GeHgSTe (P4/mmm); RPBE; volume: 25.9 Å³ per atom
rhodium silicide (RhSi) (P2₁/c), biaxially strained by -1.5% in the (001) plane; PET-OMAD-S (machine-learned potential); volume: 12.9 Å³ per atom [experiment: unstrained RhSi (P21/c): volume = 13.04 Å³/atom (diffraction)]
SrCaTa2O6 (Imm2); DFT (r2SCAN); volume: 12.8 Å³ per atom
ZnGeTe2 (R-3m); PET-MAD-S 1.6 (machine-learned potential); volume: 25.0 Å³ per atom
HfZrWC (P-6m2), -3% uniaxial strain along [0001]; RPBE; volume: 16.6 Å³ per atom
CoRuSi₂ (P4/mmm); DFT (PBEsol); volume: 11.5 Å³ per atom
Ag₂BiAsSnS₆ (P312); DFT (LDA); volume: 20.6 Å³ per atom
PtNiSTe (R3m); rev-vdW-DF2; volume: 19.6 Å³ per atom
ZrAgZnC₂ (I4̄m2), pressurized to 1.5 GPa; DFT (PBEsol); volume: 18.1 Å³ per atom
Ta₃W₂Pt₅ (P4/mmm); DFT (LDA); volume: 15.3 Å³ per atom
Zr5CN4 (I4/m); PET-OMat-S (machine-learned potential); volume: 12.3 Å³ per atom
Cd6HgTe7 (R3m), -1.5% uniaxial strain along [0001]; DFT (PBE); volume: 36.3 Å³ per atom
bismuth phosphate (BiPO₄) (Cmcm); DFT (PBEsol); volume: 13.3 Å³ per atom [experiment: BiPO4 (P21/m): volume = 13.44 Å³/atom (diffraction)]
CrFeRh₂ (Pmmm); DFT (PBEsol) (remark: doubtful); volume: 12.6 Å³ per atom
B1 zirconium nitride; DFT (LDA); volume: 11.6 Å³ per atom [experiment: volume = 11.99 Å³/atom (diffraction)]
chalcopyrite copper indium telluride; vdW-DF-C09; volume: 30.6 Å³ per atom [experiment: volume = 29.33 Å³/atom (diffraction)]